First-principles data

When the neutral point defect Nb_Ta (6-fold site) in N3NbTa2 in P-6 (36-atom supercell) is calculated with PBE, the density of states within about 0.4 eV of the Fermi level is 0.123 states/eV per atom.

When an AlGaP2(11-20) slab in P3m1 (5.7 Å thick film) is calculated with LDA, the mean distance to the nearest neighbour is 2.312 Å, the distance between the film's outermost nuclei is 4.185 Å and the shortest distance between two atoms is 2.279 Å.

We ran r²SCAN+D3(BJ) on a (100)-oriented film of magnesium metasilicate (approximately 12 Å thick, indexed in the unit cell of the ordered structure) and found that its ionization energy is 8.08 eV.

We ran PET-OMat-S (machine-learned potential) on Mg4PdZn in C2/m and found that its lowest optical phonon at the zone centre (negative if imaginary) is 49.78 cm⁻¹.

We ran PBEsol on an AgCl3Cu2(100) slab in I-4m2 (3.8 Å thick film) and found that its ionization energy is 4.88 eV.

We ran PBEsol on BC5Hf3Ta3 in Cm and found that its formation energy is -0.84 eV per atom.

When Al6AsP2Sb3 in Cm is calculated with PW91, the theoretical band gap is 0.44 eV.

When LaLuY2O6 in Pm is calculated with PBE0@PBE, the theoretical band gap is 6.60 eV.

We ran PBEsol on Ge4SiSn3 in P-43m and found that its density of states within about 0.4 eV of the Fermi level is 0.053 states/eV per atom and its energy of mixing from SiGe and SnGe in the F-43m structure is 27.50 meV/atom.

When Mg2Cd2ZnHgTe6 in C2 is calculated with PBE, the hole mass (harmonic mean over directions) is 0.225 m_e, the highest zone-centre vibration of the computed cell is 272.4 cm⁻¹ and the energy of mixing from MgCdHgTe3 and MgCdZnTe3 in the Imm2 structure is -1.138 meV/atom.

We ran r²SCAN on the (10-10) surface of TiSi in P63/mmc (5.9 Å film) (remark: doubtful: it includes the strain energy of another functional's geometry) and found that its surface energy is 1.44 J/m².

When a 2D sheet of Janus PtSSe (4-layer stack) is calculated with rev-vdW-DF2 (remark: doubtful), the work function is 5.67 eV.

We ran LDA on the (110) surface of SiO2 in I-4 (12.3 Å film) and found that its surface energy is 1.84 J/m². As measured, SiO2 (amorphous) has a mean surface energy of 0.26 J/m² (siloxane (Si-O-Si) surface).

When a (10-10)-oriented film of cadmium telluride (thickness ≈ 12 Å, Se substituted for the outermost Te) is calculated with PBEsol, the ionization energy is 5.51 eV.

When BaMg4La in F-43m is calculated with PBE, the density of states within about 0.4 eV of the Fermi level is 0.917 states/eV per atom.

When an AgCa(010) slab in Cmcm (11.4 Å thick film) is calculated with r²SCAN (remark: doubtful), the density of states within about 0.2 eV of the Fermi level is 0.669 states/eV per atom.

We ran r²SCAN on YScTa2O8 in P2 and found that its formation energy is -3.54 eV per atom.

We ran PBEsol on RuCuAl4 in P4/mmm and found that its volume is 16.3 Å³ per atom.

When a (10-10)-oriented film of ruthenium metal (thickness ≈ 7 Å, Pt substituted for the outermost Ru) is calculated with PBE, the work function is 5.43 eV.

We ran SevenNet-0 (machine-learned potential) on GeSi2 in C2/m and found that its formation energy is -0.01 eV per atom.

When AlGaMg2O8Sc2 in Pm is calculated with LDA, the volume is 10.7 Å³ per atom.

We ran HSE06 on a C2SiZr(11-20) slab in R3m (8.2 Å thick film) and found that its electron affinity is 2.62 eV.

We ran PBE on the point defect Se_Cl in cubic strontium chloride (6.25% Se doping) and found that its net spin moment of the cell is 0.998 μB and its largest spin moment on one atom is 0.441 μB.

When CdH4I6O2Rb2Zn in P1 is calculated with MACE-MPA-0 (machine-learned potential), the volume is 33.2 Å³ per atom.

When a (11-20)-oriented film of CSi3 (thickness ≈ 8 Å, Sn substituted for the outermost Si) is calculated with PBE, the density of states within about 0.2 eV of the Fermi level is 0.267 states/eV per atom.

We ran PBEsol on Cd4S3Te3Zn2 in C2 and found that its volume is 27.0 Å³ per atom.

When W2HfMoS4Se4 in Pm is calculated with PBE+D3(BJ) (remark: doubtful), the density of states within about 0.4 eV of the Fermi level is 0.327 states/eV per atom.

We ran r²SCAN on CCr2NNb2 in P4mm and found that its density of states within about 0.2 eV of the Fermi level is 0.400 states/eV per atom.

We ran PBE on CoCu2 in I4/mmm and found that its formation energy is 0.13 eV per atom.

We ran PBE on tetragonal magnesium hydride and found that its lattice constant a is 4.508 Å, its lattice constant c is 3.008 Å, its density is 1.430 g/cm³, its mean distance to the nearest neighbour is 1.940 Å and its shortest distance between two atoms is 1.940 Å. In experiments on it, a = 4.517, c = 3.022 Å (rutile, tetragonal, 300 K, synchrotron powder XRD) and the density is 1.419 g/cm³ (rutile, X-ray).

When 4H-tin(IV) sulfide in P63mc is calculated with PET-OMat-S+D3(BJ) (machine-learned potential), the volume is 22.7 Å³ per atom.

When CuAlCr4S8 in I-4m2 is calculated with LDA (remark: doubtful: the moment doesn't fit the electron count, so bands are partly filled on this k-mesh), the largest spin moment on one atom is 3.204 μB. Experimentally, CuAlCr4S8 (orthorhombic distorted breathing pyrochlore, Imm2) has an ordered moment of 2.2 μB (for Cr, 2 K, powder neutron diffraction).